formula	space group	case	observed	method	remark	result
BaSrCa2Sn2	Pmn2_1, No. 31	-	-	AM05	-	theoretical band gap 0.3 eV
PtGeTe	Pca21	neutral Te vacancy, 24-atom cell	-	AM05	-	theoretical gap between filled and empty levels 0.000 eV
Hf3Si	-	thin (100)-oriented layer, about 11 Å thick, with Zr for the outermost Hf	-	DFT-PBEsol	-	theoretical band gap 0.0 eV
CaIrP	P2_13, No. 198	point defect Co_Ir, 1 in 8	-	hybrid DFT (HSE06)	-	substitution energy 1.4 eV
La4PtNiPd2	Pmm2, No. 25	-	-	hybrid DFT (HSE06)	-	bulk modulus 69 GPa
InSb3S2Te4	P1	-	-	optB86b-vdW	doubtful: it includes the strain energy of another functional's geometry	energy of formation -0.2 eV per atom
Fr2NaAlCl6	Fm-3m, No. 225	(110) facet, 14.6 Å film	-	sX-LDA	-	theoretical band gap 4.4 eV
MoSSe	-	point defect P_Se in a sheet, 1 in 12	-	DFT-PBEsol	-	net spin moment of the cell 1 μB; largest spin moment on one atom 0.248 μB
UTcC2	Pnma, No. 62	point defect N_C (next to 2 Tc and 4 U), 6.25% N	-	BEEF-vdW	-	density of states within about 0.4 eV of the Fermi level 1.339 states/eV per atom
WPtAl	I-4m2, No. 119	point defect Cd_Al (next to 6 Pt and 6 W), 1 in 8	-	DFT (r2SCAN)	-	substitution energy 2.0 eV
GdPS	Pnma, No. 62	point defect Br_S (site 2 of 2), 1 in 16	-	DFT-PBEsol	doubtful	net spin moment of the cell 112.1 μB; largest spin moment on one atom 6.949 μB
Ba2CaAu	R3m, No. 160	-	-	PET-MAD-S 1.6 (machine-learned potential)	-	volume 47 Å³ per atom
Rb4PtAs2	R-3m, No. 166	(11-20) facet, 5.8 Å film	-	AM05	doubtful: it includes the strain energy of another functional's geometry	surface energy 0.2 J/m²
CaHfNi2	P4/mmm, No. 123	-	-	DFT (r2SCAN)	-	density of states within about 0.2 eV of the Fermi level 0.588 states/eV per atom; mean Fermi velocity 4.580 10⁵ m/s
TaNb2WS8	P-6m2, No. 187	point defect P_S (site 3 of 4), 1 in 32	-	r2SCAN+D3(BJ)	doubtful: the cells may differ in a second way, such as a distortion that only some of them made, so their differences needn't come from the stated change	substitution energy 2.2 eV
magnesium orthogermanate	Fd-3m, No. 227	point defect Cu_Ge, 25% Cu	-	PBEsol+SOC	-	net spin moment of the cell 2.994 μB; largest spin moment on one atom 1.007 μB; largest orbital moment on one atom, in size 0.110 μB
ReSi5N8	P1, No. 1	middle pair	-	AK13	doubtful	theoretical widest gap near the Fermi level 0.806 eV
HfTi4C2N3	R3m, No. 160	point defect Zr_Ti (site 3 of 4), 1 in 16	-	MACE-MPA-0 (machine-learned potential)	-	substitution energy 0.3 eV
lanthanum niobate	Cmc2_1, No. 36	-	LaNbO4 (C2/c): volume = 13.95 Å³/atom (diffraction)	DFT-PBEsol	-	volume 13 Å³ per atom
AgGa3Al	P6_3mc, No. 186	-	-	WC	doubtful	density of states within about 0.2 eV of the Fermi level 0.337 states/eV per atom
VNi3	Pmmn	(001) surface, 8.7 Å film	-	DFT (LDA)	doubtful: it includes the strain energy of another functional's geometry	surface energy 2.8 J/m²
AgZn2AlSe4	I-42m	-	-	SevenNet-l3i5 (machine-learned potential)	-	energy of formation -0.7 eV per atom
RbNaTlBi	R3m	(11-20) surface, 10.6 Å film	-	DFT-PBEsol	-	electron affinity 2.4 eV
Hf4Co7Ge6	Im-3m, No. 229	-	-	HISS	-	density of states within about 0.4 eV of the Fermi level 0.442 states/eV per atom
TlCrO2Cl2	Pmm2, No. 25	two-dimensional structure, 1 layer	-	hybrid DFT (HSE06)	doubtful	electron affinity 5.5 eV
NiCuTe	F-43m, No. 216	(110) facet, 4.1 Å film	-	hybrid DFT (HSE06)	-	work function 4.9 eV
Ca2Pt3CuGa4	P-4m2	-	-	GAM	-	density of states within about 0.4 eV of the Fermi level 0.475 states/eV per atom
ScPt2Zn2Ga2	R-3m, No. 166	(0001) facet, 6.9 Å film	-	DFT (r2SCAN)	-	work function 4.2 eV
mullite-type Bi2Al4O9	-	point defect Ge_Bi, 1 in 4	-	DFT (r2SCAN)	-	substitution energy 0.5 eV
TaNbNi2Si2	Pmn2_1, No. 31	-	-	DFT-PBEsol	-	density of states within about 0.4 eV of the Fermi level 0.586 states/eV per atom; shear modulus (Hill average) 104.8 GPa; Young's modulus (Hill average) 273.1 GPa; highest zone-centre vibration of the computed cell 429.1 cm⁻¹; energy of mixing from NbNiSi and TaNiSi in the Pnma structure -1.070 meV/atom; Poisson's ratio (Hill average) 0.302
MgLa2Co2	Immm	(010) surface, 8.6 Å film	-	DFT-PBEsol	-	work function 3.4 eV
La2RuSi	R3m, No. 160	(11-20) facet, 8.4 Å film	-	hybrid DFT (HSE06)	-	density of states within about 0.2 eV of the Fermi level 0.879 states/eV per atom